At the optB88-vdW level, a neutral S antisite on the Se site (site 1 of 3) in Nb2SSe3 (space group P-6m2) (36-atom cell) (remark: doubtful) shows a DOS within ~0.4 eV of E_F of 0.723 states/eV per atom.

According to PBE, monoclinic Cr5Te8 (remark: doubtful: it includes the strain energy of another functional's geometry) has a formation energy per atom of -0.20 eV/atom.

According to optB88-vdW, the (100) facet of Ga2Ta3 (space group P4/mbm) (6.8 Å film) has a work function Φ of 4.17 eV.

According to r²SCAN, a sheet of TaPtS3Se has a work function Φ of 4.97 eV.

Measurements on ZrO2 (tetragonal, P42/nmc) find a smallest direct gap of 5.87 eV (film, nanostructure, 5 nm layers in Al2O3 nanolaminate, Al2O3 absorption subtracted, optical transmission and reflection). At the PBEsol level, the (101) facet of t-ZrO2 (11.8 Å film) shows a computed lowest direct bandgap of 3.771 eV.

According to PBE, a C dopant on a N site (next to 2 B) in Ga2AlB2N5 (space group Imm2) (1 in 25) has a cell length a of 2.902 Å, a b-axis lattice constant of 14.60 Å, a lattice constant c of 4.268 Å, an avg. dopant–NN distance (2 neighbors) of 1.618 Å and a volume change per atom of 0.629 %.

According to LDA, the (010) facet of MgCd3O4 (space group Cm) (7.1 Å film) (remark: doubtful: it includes the strain energy of another functional's geometry) has an E_surf of 1.03 J/m^2.

According to PBEsol, a neutral Al antisite on the Li site in LiAlH4 (space group I41/a) (60-atom cell) has an average outward displacement of the defect's nearest neighbors of 0.030 Å and a displacement d_max of the most displaced host atom of 0.178 Å.

At the PBEsol level, the (001) facet of TiO2(B) (12.5 Å film) shows a mean NN distance of 1.851 Å, a slab thickness d between the centres of the outermost atoms of 10.87 Å and a separation of the closest pair of atoms of 1.775 Å.

According to PBE+D3(BJ), In3GaTeSe3 (space group Cm) has a mean interlayer d-spacing of 8.300 Å.

At the PBE level, the (100) surface of ThCr2Si2-type BaPd2As2 (space group I4/mmm) (9.0 Å film) shows a work function Φ of 3.72 eV.

At the PBE level, a neutral missing Te atom (next to 3 P) in a sheet of AsPTe3 (30-atom cell, from the pure elements) (remark: doubtful: the k-mesh, or the interpolation on it, may be too coarse) shows an E_f of 1.47 eV.

At the PBEsol level, a neutral missing N atom (site 4 of 4) in Hf5ZrN6 (space group P2/m) (24-atom cell, from the pure elements) shows an E_f of 3.52 eV.

According to PBEsol, the (010) facet of TaNbO5 (space group Cm) (7.7 Å film) has an E_vac − E_CBM of 4.01 eV.

In the lab, undoped Ga5PAs4 (alloy, F-43m) shows a band gap of 1.62 eV (300 K). According to r²SCAN, a neutral missing Ga atom (site 2 of 5) in Ga5PAs4 (space group Cm) (30-atom cell) has a computed largest spacing between adjacent energy levels near the Fermi level of 0.780 eV and a computed E_gap (HOMO-LUMO) of 0.000 eV.

According to r²SCAN, the (11-20) facet of SrZn2Sb2 (space group P-3m1) (6.7 Å film) has an ionisation energy of 3.88 eV.